First-principles data

At the HSE level, Ge2Si [#164] (biaxially strained by +1.5% in the (0001) plane) shows a calculated band gap of 0.88 eV.

According to SevenNet-0 (machine-learned potential), B2S3 [#36] (uniaxial [100] strain of +0.5%) has a mean atomic volume of 15.5 Å³ per atom. In experiments on unstrained B2S3 (P21/c), the volume is 20.04 Å³/atom (diffraction).